DFT results

## tetragonal ordered In₀.₈Al₀.₂P in I4̄, No. 82, tellurium atom occupying a phosphorus lattice site (next to 4 In), 1 in 15
WC results
calculated max. energy gap near EF: 1.079 eV
calculated HOMO-LUMO gap: 0.000 eV
experiment: In0.8Al0.2P (P63mc): band gap 1.8 eV (nanostructure, 300 K, broad cathodoluminescence peak assigned to the shell)

## antiperovskite La3InN in Pm-3m, neutral In vacancy, 40-atom cell
DFT-PBEsol results
D(E) averaged from about 0.4 eV below to about 0.4 eV above EF: 0.682 states/eV per atom

## monoclinic Al₂B₃N₅(1 0 0) slab in C2, No. 5, 12.5 Å film
DFT-PBE results
remark: doubtful: it includes the strain energy of another functional's geometry
specific surface energy: 2.2 J/m2

## trigonal HfNb₃Al₂C₂ in P3m1, No. 156
AM05 results
D(E) averaged from about 0.4 eV below to about 0.4 eV above EF: 0.349 states/eV per atom

## monoclinic CdHgZr₂P₃Cl₃ in Cm, No. 8
PBE+D3(BJ) results
volume: 23 Å^3/atom

## In3GaTeSe3 in Cm, sheet, 1 layer
SevenNet-0+D3(BJ) (machine-learned potential) results
formation energy per atom: -0.4 eV atom⁻¹

## tetragonal Sc₂Ni₂Sn(1 0 0) slab in P4/mbm, No. 127, 3.5 Å film
DFT (LDA) results
work function: 3.5 eV

## TiMoN in Imma, (100) surface, 8.3 Å film
optB88-vdW results
remark: doubtful: it includes the strain energy of another functional's geometry
specific surface energy: 2.2 J/m2

## FeCoNi2B2 in Fmm2
PET-OMat-S (machine-learned potential) results
E_mix (ref. FeNiB and CoNiB, both Fmmm): -2.323 meV atom⁻¹

## ZrSSe in P63mc
PBE+D3(BJ) results
formation energy per atom: -1.4 eV atom⁻¹

## cubic cadmium selenide in F4̄3m, No. 216, neutral cadmium monovacancy, 32-atom cell
DFT-PBEsol results
remark: doubtful: the moment doesn't fit the electron count, so bands are partly filled on this k-mesh
M_tot per cell: 0.757 μB
max. atomic spin moment ms: 0.043 μB

## trigonal In₂NAs in P3m1, No. 156
DFT-PBE results
formation energy per atom: 0.2 eV atom⁻¹

## Al3NPAs in Imm2, (010) surface, 7.4 Å film
DFT-PBEsol results
E_vac − E_VBM: 4.7 eV

## orthorhombic ordered NiGe₀.₅Si₀.₅(1 0 0) slab in Pmn2₁, No. 31, 5.1 Å film
SevenNet-0 (machine-learned potential) results
specific surface energy: 1.3 J/m2

## CrReO4 in P-43m, N substituting for O, 12.5% N
DFT-r2SCAN results
lattice parameter a: 4.347 Å
average nearest-neighbor distance at the 2-coordinate dopant site: 1.825 Å
atomic volume change ΔΩ/Ω0: -1.950 %

## monoclinic ordered Sc₀.₇₅Al₀.₁₂₅In₀.₁₂₅N in P2/m, No. 10
DFT-PBE results
average distance between In and its 6 nearest neighbours: 2.286 Å
average distance between Al and its 6 nearest neighbours: 2.169 Å